Sn2SSe3 (P3m1), N substituting for S, 1 in 4 by PBE+D3(BJ) (remark: doubtful) => total spin moment m$_s$ of the cell 0.222 μ_B, maximum atom-resolved spin moment 0.084 μ_B
IrTe$_2$ (P$\bar{3}$m1), V$_{\mathrm{Ir}}$[0] center, 27-atom supercell by PBE+D3(BJ) => average nearest-neighbor outward relaxation at the defect site 0.062 Å, maximum atomic displacement in the host lattice 0.065 Å
TiAl$_4$, (001) slab, approximately 10 Å thick, {310} in cubic notation by PBE => work function Φ 3.8 eV
Cr5P4I4 (P3m1), S substituting for I (3-fold site), 1 in 8 by MACE-MPA-0 (machine-learned potential) => substitution energy -0.4 eV
GaAl$_3$As$_3$Bi(11$\bar{2}$0) slab (R3m), t$_{film}$ = 6.2 Å by HSE06 => IP 5.3 eV
InGaN$_2$ (Cm), C$_{\mathrm{N}}$ center (site 6 of 6), sublattice concentration 1/18 by RPBE => total spin moment m$_s$ of the cell 1 μ_B, maximum atom-resolved spin moment 0.400 μ_B
Janus SnSSe by PET-OMat-S+D3(BJ) (machine-learned potential) => volume per atom 24 A^3/atom
CeFeSi(1 0 0) slab (P4/nmm), t$_{film}$ = 6.1 Å by PBE => calculated band-gap energy 0.0 eV
ZnGeN$_2$ (R3m) by HSE06+D3(BJ) => calculated band-gap energy 0.3 eV [experimental value: ZnGeN2 (Pna21): band gap 3.4 eV (direct)]
LiBeIrCu (F-43m) by PBEsol (remark: without LO-TO splitting) => maximum zone-center phonon frequency (no LO-TO splitting) 551 cm-1
SnPbSSe (P3m1), (11-20) surface, 8.1 Å film by WC (remark: doubtful: the cells may differ in a second way, such as a distortion that only some of them made, so their differences needn't come from the stated change) => IP 4.4 eV
Ba$_2$ZrTiO$_6$ (P4mm) by r2SCAN => volume per atom 14 A^3/atom
face-centered cubic Au(1 1 1) slab, t$_{film}$ = 18.8 Å by PBE+D3 (remark: doubtful: it includes the strain energy of another functional's geometry) => E$_{surf}$ 1.5 J/m^2 [experimental value: Au (Fm-3m): mean surface energy 1.41 J/m² (at melting point, in vacuum, zero creep)]
Ba2SnPbO6 (I4/m), (100) surface, 8.9 Å film by r2SCAN => E$_{surf}$ 1.1 J/m^2
InGa$_2$As$_3$ (Cm), +0.8% biaxial epitaxial strain on (10$\bar{1}$0), i.e. {211} referred to the cubic parent cell by optB88-vdW (remark: doubtful: the k-points may have missed a band edge, or a crossing of bands) => calculated gap between the highest occupied and lowest unoccupied levels 0.020 eV
cubic AlF$_3$, V$_{\mathrm{Al}}$[0] center, 32-atom cell, Al-rich growth conditions by LDA => E$_f$ 18.5 eV
Mo2SSe2Te (P3m1), neutral Se-on-S antisite, 24-atom cell by PBE+D3(BJ) => average nearest-neighbor outward relaxation at the defect site 0.028 Å, maximum atomic displacement in the host lattice 0.028 Å
Mn2GaAl (Pmmm), (110) surface, 8.7 Å film by PBE (remark: doubtful) => spin polarization near E$_F$ -46.30 %
InGaB6N4P4 (Cm) by PBE (remark: doubtful: it includes the strain energy of another functional's geometry) => mixing enthalpy with respect to Cm GaB$_3$N$_2$P$_2$ and Cm InB$_3$N$_2$P$_2$ 19.57 meV per atom
Zn$_2$SiO$_4$(0 1 0) slab (Pbam), t$_{film}$ = 4.7 Å by PBEsol => IP 5.2 eV
W$_3$Ge$_2$Si$_4$(1 0 0) slab (C2/m), t$_{film}$ = 17.8 Å by MACE-MPA-0 (machine-learned potential) => E$_{surf}$ 1.9 J/m^2
Ni$_2$In$_3$ (P$\bar{3}$m1) by LDA => electronic density of states near the Fermi level (within about 0.4 eV) 0.366 states/eV per atom
Ga$_2$TeSe (Cm) by PBE+D3 (remark: doubtful: it includes the strain energy of another functional's geometry) => ΔH$_f$ -0.4 eV per atom
Zn$_4$S$_3$Se(11$\bar{2}$0) slab (P3m1), t$_{film}$ = 7.7 Å by PBEsol => E$_{surf}$ 0.4 J/m^2
ScInAlN$_3$ (Cm) by PBE (remark: doubtful: it includes the strain energy of another functional's geometry) => ΔH$_f$ -0.8 eV per atom
wurtzite InN(10$\bar{1}$0) slab, t$_{film}$ = 9.2 Å by LDA => IP 5.3 eV
B2 ScAg(1 1 0) slab (Pm$\bar{3}$m), t$_{film}$ = 7.3 Å by PET-OMat-S (machine-learned potential) => E$_{surf}$ 1.0 J/m^2
Bi$_2$PV$_3$C$_6$, atomically thin sheet by r2SCAN (remark: doubtful) => electron affinity (EA) 5.5 eV
L10 FePt (P4/mmm) by MACE-MPA-0 (machine-learned potential) => volume per atom 14 A^3/atom [experimental value: volume 13.70 Å³/atom (diffraction)]
SrPdZnSi$_2$ (I$\bar{4}$m2), Au$_{\mathrm{Zn}}$ center, sublattice concentration 1/5 by revPBE (remark: doubtful: it includes the strain energy of another functional's geometry) => substitution energy -0.3 eV
BaSrHfZrO$_6$(1 0 0) slab (I$\bar{4}$), t$_{film}$ = 11.7 Å by MACE-MPA-0 (machine-learned potential) => E$_{surf}$ 1.1 J/m^2
YInTeSe(11$\bar{2}$0) slab (R3m), t$_{film}$ = 6.3 Å by LDA => electron affinity (EA) 3.3 eV